| compound | symmetry | system | theory | remark | EA [eV] | experiment |
|---|---|---|---|---|---|---|
| MoV$_{2}$O$_{8}$ | - | 2D form | r2SCAN meta-GGA | doubtful | 7.25 | - |
| zinc-blende MgSe(110) | - | 8.4 Å thick | r2SCAN meta-GGA | - | 3.10 | - |
| Ga$_{3}$PSb$_{2}$(100) | Imm2 | 8.3 Å thick | HSE06@PBE | - | 3.68 | - |
| SrZn2Sb2 | P-3m1 | (11-20) surface, 9.1 Å film | DFT (PBE) | - | 3.09 | - |
| Ga$_{2}$AlIn$_{3}$S$_{3}$Se$_{3}$ | Cm | 2D form, 1L | PBE+D3(BJ) | doubtful | 4.26 | - |
| ScInO3 | R-3 | (0001) surface, 19.1 Å film | r2SCAN meta-GGA | - | 2.88 | - |
| Be$_{3}$MgO$_{4}$(11$\bar{2}$0) | P3m1 | 4.3 Å thick | DFT (PBE) | - | 2.20 | - |
| GeSiN$_{2}$O(010) | Cc | 5.7 Å thick | HSE06@PBE | - | 3.98 | - |
| GeSb$_{2}$SeTe$_{3}$ | - | 2D form | DFT (PBE) | doubtful | 5.17 | - |
| β-Ge$_{3}$N$_{4}$(0001) | - | 6.2 Å thick | DFT (PBE) | - | 5.12 | - |
| InP(110) | - | 16.6 Å thick | DFT (PBE) | - | 4.12 | electron affinity 4.4 eV ((110) face, derived from the photoelectric threshold) |
| Ge2Si | I-4m2 | (100) surface, 8.0 Å film, hydrogen-capped | vdW-DF2 | - | 3.65 | - |